Computed values

Ge1 N8 Si5 (No. 6) was studied in HSE06@PBE, where its computed electronic band gap equals 5.50 eV.
tetragonal BaTiO3 (P4mm) (+1% biaxial strain in the (001) plane) was studied in rigid-ion Morse (force field) (remark: doubtful), where its E_strained − E_unstrained equals 1.614 meV per atom and its average in-plane normal stress (+ tensile, − compressive) equals 2.016 GPa.
A sheet of GeSSe was studied in PW91, where its electronic density of states near the Fermi level (within about 0.2 eV) equals 0.127 states/eV per atom.
wurtzite aluminum arsenide (No. 186) was studied in PBE (remark: doubtful), where its volume equals 23.5 Å^3/atom. In experiments on AlAs (F-43m), the volume is 22.67 Å³/atom (diffraction).